| compound | space group | method | result | measured |
|---|---|---|---|---|
| K₂SeO₃ | P3̄ | HSE06 hybrid DFT | computed least direct gap 5.99 eV; computed band gap with spin-orbit coupling 5.76 eV; density 2.93 g/cm³; energy above competing phases -79 meV/atom | K2SeO3 (phase not stated): density 2.851 g/cm³ |
| Tl2CdSnSe4 | I-42m | HSE06 hybrid DFT | computed least direct gap 1.11 eV | band gap 1.39 eV (optical) |
| Ca₂BiCl | R3̄m | HSE06 hybrid DFT | computed least direct gap 0.98 eV | - |
| α-CsPbI₃ | Pm3̄m | HSE06 hybrid DFT | computed least direct gap 1.76 eV | - |
| LiZnSb | F-43m | HSE06 hybrid DFT | computed least direct gap 1.65 eV | - |
| LiBaAs | P-6m2 | r2SCAN meta-GGA | computed least direct gap 1.00 eV | - |
| ZrRhSb | F4̄3m | HSE06 hybrid DFT | computed least direct gap 2.51 eV | - |
| cubic RbPbI₃ | Pm3̄m | HSE06 hybrid DFT | computed least direct gap 1.75 eV | - |
| LiScO2 | I41/amd | HSE06 hybrid DFT | computed least direct gap 5.79 eV | - |
| monoclinic ScOF | - | HSE06 hybrid DFT | computed least direct gap 6.53 eV | - |
| Tl₂HgGeSe₄ | I4̄2m | HSE06 hybrid DFT | computed least direct gap 1.17 eV | - |
| K₃GaF₆ | Fm3̄m | HSE06 hybrid DFT | computed least direct gap 8.30 eV | - |